First-principles data

According to PBE, Si6Ge5Sn (space group P1) has a calculated widest gap near the Fermi level of 0.249 eV and a calculated gap between filled and empty levels of 0.249 eV.
According to PBE0@PBE, ordered ZnSn0.5Si0.5O3 (space group P2_1/c) has a calculated widest gap near the Fermi level of 4.759 eV and a calculated gap between filled and empty levels of 4.759 eV.
At the PBE level, ordered Mg0.5Cd0.25Zn0.25O (space group Cm) shows a calculated widest gap near the Fermi level of 1.189 eV and a calculated gap between filled and empty levels of 1.189 eV.
At the PBEsol level, M'-yttrium orthotantalate (space group P2/c) shows a calculated widest gap near the Fermi level of 3.972 eV and a calculated gap between filled and empty levels of 3.972 eV. Experiment gives YTaO4 (P2/c) an optical gap of 5.1 eV (at an unstated temperature, from absorption and luminescence, on a powder).